With r2SCAN meta-GGA, we obtain for VMo(110) surface (#227) (10.8-Å-thick slab) a calculated band-gap energy of 0.00 eV.

In experiments on LaLuO3 (Pnma), the optical gap is 5.6 eV (at an unstated temperature, on a single crystal). Calculations on lanthanum lutetium oxide(11-20) surface (#156) (7.5-Å-thick slab) with DFT (PBEsol) yield a calculated band-gap energy of 2.83 eV.

With HSE06 hybrid DFT, we obtain for Cl substituting for O (site 1 of 3) in RuO2 (C2/m) (1 in 24) (remark: doubtful: the cell isn't fully relaxed) a density of states N(E) averaged over approximately EF ± 0.4 eV of 0.220 states/eV per atom.

With PET-OMat-S (machine-learned potential), we obtain for a neutral missing Cs atom in Cs2InCl5 (#107) (vs. pure elements, 32 atoms/cell) a formation energy of 4.85 eV.

With r2SCAN meta-GGA, we obtain for a (100) surface slab of Ca2Au2Al (around 15 Å in thickness, indices relative to the ordered structure's axes) a density of states N(E) averaged over approximately EF ± 0.2 eV of 0.476 states/eV per atom.

With optB88-vdW, we obtain for Se substituting for Al in delafossite CuAlO2 (R-3m) (1 in 7) (remark: doubtful: it includes the strain energy of another functional's geometry) a substitution energy E_sub of 9.77 eV.

Calculations on SrCuMnGe2(100) surface (#119) (4.2-Å-thick slab) with HSE06 hybrid DFT yield a net magnetic moment μ of 0.80 Bohr magnetons per atom.

With DFT (PBEsol), we obtain for Ca4Zn3In (#139) an atomic volume of 24.6 Å^3/atom.

With DFT (PBEsol), we obtain for a Hf-on-Zn substitution (site 2 of 8) in zinc sulfide (#156) (1 in every 24 substituted) a substitution energy E_sub of 1.68 eV.

Calculations on a neutral missing Ga atom in ordered In0.5Ga0.5As0.5Sb0.5 (#31) (vs. pure elements, 32 atoms/cell) with DFT-LDA (remark: doubtful: it includes the strain energy of another functional's geometry) yield a formation energy of 2.73 eV.

Calculations on Ru4Rh5(110) surface (#139) (11.3-Å-thick slab) with r2SCAN meta-GGA yield a work function Φ of 5.15 eV.

Calculations on Rh substituting for Zr in ZrSiO4 (I41/amd) (1 in 6) with DFT (PBEsol) (remark: doubtful: the moment doesn't fit the electron count, so bands are partly filled on this k-mesh) yield a total magnetization of the cell of 3.222 μB and a largest atomic spin magnetic moment of 1.736 μB.

Calculations on Ca2Ag5Zn5 (#47) with DFT (PBEsol) yield a density of states N(E) averaged over approximately EF ± 0.4 eV of 0.429 states/eV per atom.

With DFT (PBEsol), we obtain for neutral C in an interstitial position in Hf4Mn (#87) (supercell of 25 atoms, under hafnium-rich conditions) a formation energy of -1.48 eV.

With DFT (PBEsol), we obtain for the (110) surface of TaCo2In (Fm-3m) (8.6 Å film) a net magnetic moment μ of 0.02 Bohr magnetons per atom.

With HSE06 hybrid DFT, we obtain for Zr4CrZn3(110) surface (#123) (6.9-Å-thick slab) (remark: doubtful: the cells may be in different spin or electronic states, so their differences needn't come from the stated change) a work function Φ of 4.18 eV.

With DFT (PBEsol), we obtain for Nb2WCo4Ag (#47) a density of states N(E) averaged over approximately EF ± 0.4 eV of 0.960 states/eV per atom.

Calculations on Nb substituting for V in Zr2V3Cr (R-3m) (1 in 12) with mBEEF yield a density of states N(E) averaged over approximately EF ± 0.4 eV of 1.343 states/eV per atom.

With HSE06 hybrid DFT, we obtain for Ag2Al (P-62m) a density of states N(E) averaged over approximately EF ± 0.4 eV of 0.239 states/eV per atom.

Calculations on La substituting for Ba (9-fold site) in BaGe2 (Pnma) (1 in 16) with DFT (PBEsol) yield a substitution energy E_sub of 0.14 eV.

With BEEF-vdW, we obtain for WPt2Ni2(001) surface (#12) (8.6-Å-thick slab) (remark: doubtful: it includes the strain energy of another functional's geometry) a surface energy γ of 2.26 J m-2.

Calculations on a neutral missing Ti atom (site 3 of 3) in ZrTi2N3 (#164) (vs. pure elements, 48 atoms/cell) with GAM (remark: doubtful: it includes the strain energy of another functional's geometry) yield a formation energy of 2.67 eV.

With r²SCAN+SOC, we obtain for a neutral missing Te atom (site 2 of 5) in Hg2Zn4SeTe5 (#156) (vs. pure elements, 48 atoms/cell) (remark: doubtful: it includes the strain energy of another functional's geometry) a formation energy of 1.80 eV.

With r2SCAN meta-GGA, we obtain for a Zr-on-Ti substitution in CaTiSb2 (#166) (1 in every 7 substituted) a density of states N(E) averaged over approximately EF ± 0.4 eV of 0.395 states/eV per atom.